Calculated properties

We ran r²SCAN on scheelite-type thallium(I) perrhenate and found that its volume per atom is 18.2 Å³ per atom. In the lab, TlReO4 (P21/c) shows a volume of 18.22 Å³/atom (diffraction).
When the (30-32) surface of ZrCoSn (space group P-62m) is calculated with r²SCAN, the surface energy is 1.58 J/m².
When the (101) surface of Ag2SO3 (silver sulphite) (space group P21/c) is calculated with r²SCAN, the surface energy is 0.37 J/m².
When an aragonite-type strontium carbonate(101) slab is calculated with r2SCAN+rVV10, the VBM depth below vacuum is 5.55 eV.
We ran r²SCAN on a Mn3Al4(001) slab (space group Immm) and found that its WF is 3.97 eV.
When YAl3N4 (space group Cm) is calculated with r²SCAN, the ion-clamped dielectric constant (r²SCAN) is 5.02.
We ran r2SCAN+rVV10 on K2MnSe2 (space group Ibam) and found that its bulk elastic modulus is 26 GPa.
We ran linear response in r2SCAN on YB2C2 (space group P4/mbm) and found that its dimensionless e-ph coupling constant is 0.50. Experiment gives it an electron–phonon coupling constant of 0.4 (polycrystal, by McMillan's formula, McMillan formula with Tc = 1.0 K).
When Y5In2O2 (space group Imma) is calculated with r²SCAN, the G is 35 GPa and the tensile modulus is 91 GPa.
We ran BSE on r2SCAN on kyawthuite (BiSbO4) (space group C2/c) and found that its linear dichroism at the O 1s absorption edge is 1.93 Mb and its E_CBM − E_peak for the first O K-edge XANES peak (BSE) is -0.1 eV.
We ran phonons at Γ and the response to a field (r2SCAN+rVV10) on antifluorite beryllium carbide and found that its relative permittivity εr (static, AMSET input) is 14.4 and its effective POP energy is 119 meV.
When Li5BiS4 (space group Immm) is calculated with HSE, the magnetic moment per atom is 0.00 μB per atom.
We ran HSE06 with spin-orbit coupling on Mg2CdZn2Te5 (space group I-4m2) and found that its difference between the direct and fundamental band gaps (HSE06+SOC) is 0.00 eV and its Eg(HSE06) − Eg(HSE06+SOC) is 0.29 eV.
We ran phonons at Γ and the response to a field (r2SCAN+rVV10) on CdI2-type silicon disulfide (space group P-3m1) (temperature: 600, carriers: holes, doping: 19) and found that its relative permittivity εr (static, AMSET input) is 10.7 and its effective POP energy is 62 meV.
When Mn2V3O8 (space group C2/m) is calculated with Meep, on r2SCAN+U with the gap of HSE06, the wire-grid extinction ratio (ER) at λ = 248 nm is 17.5 dB and the TM transmittance of the wire-grid polarizer at 248 nm is 56 %.
When CdCoP2O7 (space group C2) is calculated with r2SCAN+U, the enthalpy of formation is -2.18 eV atom⁻¹.
We ran HSEsol on AgIn3Sb2Te2 (space group P-4m2) and found that its calculated direct gap Eg^dir is 0.44 eV, its calculated band gap including spin-orbit coupling is 0.21 eV, its density is 5.91 g/cm^3 and its E_hull (compound itself excluded from the hull) is 7 meV per atom.
When K2Ca4Si8O21 (space group P-1) is calculated with Slack's formula on r2SCAN's elastic constants, the κL (Slack, 300 K) is 3.4 W/mK.
When the (131) surface of Ir2ZrSi (space group Cmcm) is calculated with r²SCAN, the surface energy is 2.14 J/m².
We ran HSE on CaLa4Si3O13 (space group P63) and found that its calculated direct gap Eg^dir is 6.49 eV.
When CdInSbTe (space group Pmn21) (temperature: 300) is calculated with HSE, the maximum directional lattice thermal conductivity κ_lat at T = 300 K (BTE with HSE06 force constants) is 5.92 W/mK, the mean lattice contribution to the thermal conductivity at 300 K with all elements monoisotopic (Boltzmann equation, HSE06) is 5.64 W/mK, the relative weight of the four-phonon channel in the scattering of phonons that carry heat, from HSE06-based Boltzmann transport at 300 K is 17.6 %, the HSE06 BTE mean free path Λ50 at 50% thermal conductivity accumulation at 300 K is 186.0 nm, the phonon thermal conductivity along a at 300 K from the BTE with HSE06 force constants is 5.92 W/mK and the κL along b at 300 K (BTE, HSE06) is 5.12 W/mK.
We ran HSE06+D3 on rhombohedral arsenic(III) telluride and found that its enthalpy of formation is 0.00 eV atom⁻¹. When As2Te3 (monoclinic, C2/m) is measured, the formation enthalpy is -37.7 kJ/mol (298.15 K).
When Ti2SiN (space group P63/mmc) is calculated with r²SCAN, the ρph(300 K) along the best-conducting direction (r2SCAN, SOC-corrected where applicable) is 9.62 micro-ohm cm.
When Hf2SnP (space group P63/mmc) is calculated with the bands' velocities (r2SCAN, with PBEsol's spin-orbit correction), the r2SCAN plasma frequency is 4.11 eV.
When RbTlHfSe3 (space group P21/m) is calculated with a thermal average over PBEsol's bands (fitted to HSE06's, with spin-orbit coupling), the valence-band conductivity effective mass based on HSE06 bands is 0.582 m_e.
We ran r2SCAN+rVV10, from the optical spectrum on orthorhombic dicobalt silicide and found that its ωp,intra is 3.06 eV.
We ran r2SCAN+D4 on Sc4GeTe4 (space group P-3m1) and found that its enthalpy of formation is -1.30 eV atom⁻¹.
When Cd6In (space group P4/mmm) is calculated with r²SCAN, the enthalpy of formation is 0.05 eV atom⁻¹.
We ran r²SCAN on FeCo4Ni7 (space group P-1) and found that its G is 104 GPa and its tensile modulus is 268 GPa.
When Y3Cu2Ga (space group Cmcm) is calculated with r²SCAN, the enthalpy of formation is -0.38 eV atom⁻¹.
We ran r2SCANh on titania(B) and found that its high-frequency dielectric constant is 5.16, its lowest optical phonon frequency ω_opt(Γ) is 128 cm^-1 and its highest Γ-point phonon frequency including LO–TO splitting is 1056 cm^-1. When TiO2 (P42/mnm) is measured, the electronic permittivity is 6.34 (average over crystal directions).
We ran r2SCAN+rVV10 on CdZn4Se4S (space group Imm2) and found that its G is 27 GPa and its tensile modulus is 70 GPa.